Calculated properties

Formula; Symmetry; System; Theory; Remark; Result; experiment
TlAuBr4; C2/m, #12; -; DFT (LDA); without LO-TO splitting; top zone-centre optical mode 236 cm-1; -
CoBr3; C2/m, #12; -; r²SCAN+rVV10; -; lowest Γ-point phonon frequency excluding acoustic modes (imaginary reported as negative) 83.39 cm-1; -
3R delafossite CuYO2; -; -; SCAN+rVV10; -; formation energy -2.69 eV per atom; -
Fr2Rb3KH6; Cm; -; r²SCAN+rVV10; -; formation energy -0.26 eV per atom; -
HgNa2Cs2As2; R-3m, #166; -; DFT (PBEsol); without LO-TO splitting; top zone-centre optical mode 238 cm-1; -
VCu2S4; P-42m, #111; +2.4% biaxial strain in (001), no Poisson relaxation; HSE06+D3(BJ); -; "electronic DOS in a window of about ±0.2 eV centered on the Fermi energy 0.590 states/eV per atom; total energy per atom referenced to zero strain 8.038 meV/atom; average in-plane stress (σ_xx + σ_yy)/2 (tensile > 0) 2.719 GPa"; -
VHfS2Te2; P-3m1, #164; fixed HfSnS2Te2 cell; optB88-vdW; -; net magnetic moment μ 0.20 μB/atom; -
A15 W; -; -; LDA (VWN); doubtful; electronic DOS in a window of about ±0.2 eV centered on the Fermi energy 0.319 states/eV per atom; -
Zn5BeS4Se2; P3m1, #156; -; DD-PBE0; -; calculated minimum direct energy gap 3.104 eV; -
spinel In2CdO4; Fd-3m, #227; +2.4% biaxial strain in (111), no Poisson relaxation; r²SCAN+rVV10; -; "total energy per atom referenced to zero strain 16.22 meV/atom; average in-plane stress (σ_xx + σ_yy)/2 (tensile > 0) 7.457 GPa"; -
GaAl2CuLa; I4mm, #107; -; hybrid DFT (HSE06); -; formation energy -0.61 eV per atom; -
Sc3GaSe4Te2; C2; -; hybrid DFT (HSE06); -; harmonic average of the effective mass of holes over crystal directions 0.233 m_e; -
MoTi2TaP4; Pmm2, #25; -; DFT (r2SCAN); -; "electronic DOS in a window of about ±0.2 eV centered on the Fermi energy 0.485 states/eV per atom; spin polarization near the Fermi level -19.36 %; max. atomic spin moment m_s 0.335 μB"; -
Zn2SrP2; P-3m1, #164; -; RPA@r²SCAN; -; formation energy -0.83 eV per atom; -
GeSn2; P3m1; -; DFT (PBEsol); -; formation energy 0.07 eV per atom; -
Mg2CaNAs; P4/mmm, #123; -; DFT (r2SCAN); -; formation energy -1.02 eV per atom; -
AuNi2W; P4/mmm, #123; -; DFT (r2SCAN); -; intrinsic resistivity at 300 K 9.3 micro-ohm cm; -
SiSn; P63mc, #186; biaxially strained by -2% in the (0001) plane; DFT (PBEsol); -; calculated minimum direct energy gap 0.644 eV; -
Al2RhTi; P4/mmm, #123; -; DFT (r2SCAN); -; "theoretical density 5.783 g/cc; mean nearest-neighbor separation 2.627 Å; unit cell dimension a 2.926 Å; unit cell dimension c 6.866 Å; avg. NN distance at the Rh site (12 neighbors) 2.683 Å"; -
α-KrF2; I4/mmm, #139; at p = 2 GPa; TM; -; calculated bandgap 3.44 eV; -
cubic GaSb; -; at p = 2 GPa; hybrid DFT (HSE06); -; calculated minimum direct energy gap 0.981 eV; GaSb (F-43m) at ambient pressure: band gap = 0.8 eV (80 K, optical absorption edge)
Al2InBN4; P-42m, #111; ε_[001] = +1.2%, uniaxial; DFT (r2SCAN); -; average strain perpendicular to the loading direction -0.368 %; -
AlGaIn2Sb4; Amm2, #38; -; HISS+SOC; -; calculated bandgap 0.57 eV; -
auricupride (Cu3Au); -; -; MACE-MPA-0 (machine-learned potential); -; lowest Γ-point phonon frequency excluding acoustic modes (imaginary reported as negative) 109.8 cm-1; -